Calculated properties

Formula & Space group & System & lab value & Method & Remark & Result \\
\hline
RbLaS2 & No. 166 & - & - & PBEsol+D3 & - & incompressibility 40 GPa \\
TaCr$_{3}$S$_{8}$ & R$\bar{3}$m & spins 120° order & - & GGA-PBEsol & - & density of electronic states g(E) within roughly 0.4 eV on either side of the Fermi level 0.610 states/eV per atom; largest atomic spin magnetic moment 2.187 μB; magnetic energy difference ΔE vs. the FM-start calculation 51.35 meV per Cr atom \\
C2H12Ga2N2 & P21/c & at 8 GPa & - & r²SCAN+D3(BJ) & doubtful & electron band mass 1.17 m0 \\
M'-LuTaO$_{4}$ & P2/c & +1.5% biaxial strain in the (010) plane & - & RS-DDH & - & calculated band gap 6.03 eV \\
2H-NbSe$_{2}$ & - & - & volume = 21.44 Å³/atom (diffraction) & rVV10 & - & volume 23.1 A^3/atom \\
CaIrAu & Imma & - & - & r²SCAN+rVV10 & - & density of electronic states g(E) within roughly 0.2 eV on either side of the Fermi level 0.733 states/eV per atom \\
Ti$_{2}$Au$_{3}$ & Cmcm & on the lattice of Ti2Pd3 & - & HSE & - & net magnetization 0.38 μB/atom \\
PbTa$_{5}$C$_{3}$Ge$_{3}$ & P3m1 & - & - & PET-MAD-S 1.6 (machine-learned potential) & without LO-TO splitting & highest phonon wavenumber at q = 0 (without LO–TO splitting) 662 cm⁻¹ \\
CaScSb$_{2}$ & I4/mmm & +3.6% biaxial strain in the (001) plane, other dimensions held & - & HSE & - & calculated band gap 0.00 eV \\
Zn$_{2}$Hg$_{2}$SSe$_{3}$ & P3m1 & - & - & GAM & - & volume 27.6 A^3/atom \\
GeS2 & P41212 & - & - & mBJ & - & harmonic mean of the directional hole effective masses 1.148 m0 \\
1T-HfS$_{2}$ & P$\bar{3}$m1 & -2% uniaxial strain along [0001] & - & r²SCAN+D3(BJ) & - & harmonic mean of the directional hole effective masses 0.737 m0; energy relative to the unstrained structure 1.317 meV atom⁻¹; uniaxial stress (tension positive) -0.872 GPa \\